Computed values

## rhombohedral TiSn₃S₆Se₂ (R3̄m)
DFT (PBEsol) results
volume: 23.1 Å³ per atom

## hexagonal Fe₄AuGeC₂ (P6̄m2)
rMS-RPBEl results
volume: 11.0 Å³ per atom

## Hf3ZrPd4Ge4 (Cm)
r2SCAN meta-GGA results
volume: 17.5 Å³ per atom

## Cs2ReF6 (P-3m1), -1.5% biaxial strain in the (0001) plane
CHGNet 0.3.0 (machine-learned potential) results
volume: 20.0 Å³ per atom

## hexagonal nickel germanide (Ni₂Ge) (P6₃/mmc)
DFT (PBEsol) results
volume: 11.4 Å³ per atom

## rhombohedral As₂SSe₂ (R3̄m), +2.4% uniaxial strain along [11-20]
rev-vdW-DF2 results
volume: 22.4 Å³ per atom

## tetragonal Y₂Pt₂In intermetallic (P4/mbm)
r2SCAN meta-GGA results
volume: 22.0 Å³ per atom

## rhombohedral zirconium titanium tin sulfide (ZrTiSnS₆) (R3)
rev-vdW-DF2 results
volume: 21.6 Å³ per atom

## hexagonal magnesium sulfide (MgS) (P6₃mc)
r2SCAN meta-GGA results
volume: 22.6 Å³ per atom
experimental value: MgS (Fm-3m): volume 17.61 Å³/atom (diffraction)

## monoclinic Ga₂SSe₂ (Cc)
r2SCAN meta-GGA results
volume: 24.3 Å³ per atom

## FeCo2B (Pnma), -1% biaxial strain in the (100) plane
MACE-MPA-0 (machine-learned potential) results
volume: 9.5 Å³ per atom

## tetragonal ordered Cu₄Sn₀.₅Ge₀.₅ (P422), +1% uniaxial strain along [110]
r2SCAN meta-GGA results
volume: 14.1 Å³ per atom

## MgMnSi (P4/nmm), +2.4% uniaxial strain along [001]
DFT (PBEsol) results
volume: 15.3 Å³ per atom

## CdZn (Pm-3m)
PET-OMat-S (machine-learned potential) results
volume: 19.9 Å³ per atom

## orthorhombic zirconium sulfide (ZrS₃) (Cmcm), at 3 GPa
GFN1-xTB (tight binding) results
remark: doubtful: it relaxed to a cell whose proportions differ from the given one's by over 8%
volume: 18.2 Å³ per atom

## orthorhombic scandium gallium antimonide (Sc₂GaSb) (Cmcm)
CHGNet 0.3.0 (machine-learned potential) results
volume: 22.9 Å³ per atom

## Be3PbS4 (P-43m)
PBEsol+D3(BJ) results
volume: 18.1 Å³ per atom

## TiSn (P63/mmc)
DFT (PBEsol) results
volume: 26.1 Å³ per atom

## monoclinic ordered WGe₀.₇₅Si₁.₂₅ (Cm)
DFT (PBEsol) results
volume: 14.0 Å³ per atom

## orthorhombic rubidium lithium zirconium sulfide (Rb₂Li₂ZrS₄) (C222), C222 order with 50% unlike pairs
DFT (PBEsol) results
volume: 25.0 Å³ per atom

## WRuNi2Ge2 (P4mm)
HISS results
volume: 13.2 Å³ per atom

## monoclinic Au₃AgSn₃ intermetallic (Cm)
r2SCAN meta-GGA results
volume: 22.2 Å³ per atom

## Hf3Ta2N5 (C2/m), +1.2% biaxial strain in the (001) plane
DFT (PBEsol) results
volume: 11.1 Å³ per atom

## cubic bismuth molybdenum oxide (Bi₂Mo₂O₇) (Fd3̄m)
r2SCAN meta-GGA results
volume: 13.1 Å³ per atom